Computed values

HoPd2Si2 (I4/mmm, No. 139) by DFT-r2SCAN -> mean atomic volume 16.8 A^3/atom [measured: volume = 17.34 Å³/atom (diffraction)]